Simulation summary

Calculations on NdOF (F-43m) with hybrid DFT (HSE06) (remark: 4f levels left out) yield a theoretical band gap of 6.92 eV.

With DFT (r2SCAN), we obtain for marcasite LiO2 (Pnnm) a theoretical band gap of 0.39 eV.

Experimentally, HfGeTe4 (Cmc21) has an optical gap of 0.6 eV (assuming an indirect gap, at room temperature, from a Tauc plot of absorption). Calculations on HfGeTe4 (P21/m) with hybrid DFT (HSE06) yield a theoretical band gap of 0.99 eV.

With hybrid DFT (HSE06), we obtain for Ga4Hf3Sn2O16 (C2/m) a theoretical band gap of 4.53 eV.

With hybrid DFT (HSE06), we obtain for Li2BaSn2Te4 (R-3m) a theoretical band gap of 1.70 eV.

With hybrid DFT (HSE06), we obtain for BaCaSi (F-43m) a theoretical band gap of 0.72 eV.

Calculations on Sc2RuB2 (Cmmm) with DFT (r2SCAN) yield a theoretical band gap of 0.00 eV.

Calculations on HfZrCl8 (P2) with hybrid DFT (HSE06) yield a theoretical band gap of 4.89 eV.

With hybrid DFT (HSE06), we obtain for BiAsTe2S (R3m) a theoretical band gap of 0.94 eV.

With DFT (r2SCAN), we obtain for SrNd3Ti4O12 (Pm) (remark: 4f levels left out) a theoretical band gap of 0.00 eV.

Calculations on MnFe2Co3 (P-3m1) with DFT (r2SCAN) yield a theoretical band gap of 0.00 eV.

Calculations on Ca2HgSb2 (Cmc21) with hybrid DFT (HSE06) yield a theoretical band gap of 0.56 eV.

With hybrid DFT (HSE06), we obtain for GaSiAsSe (P-6m2) a theoretical band gap of 1.32 eV.

With hybrid DFT (HSE06), we obtain for In2SbP (I-42d) a theoretical band gap of 0.76 eV.

Calculations on Hg3Cd2ZnP12 (C2221) with hybrid DFT (HSE06) yield a theoretical band gap of 1.07 eV.

Calculations on CsRbHfO3 (Pnma) with hybrid DFT (HSE06) yield a theoretical band gap of 5.26 eV.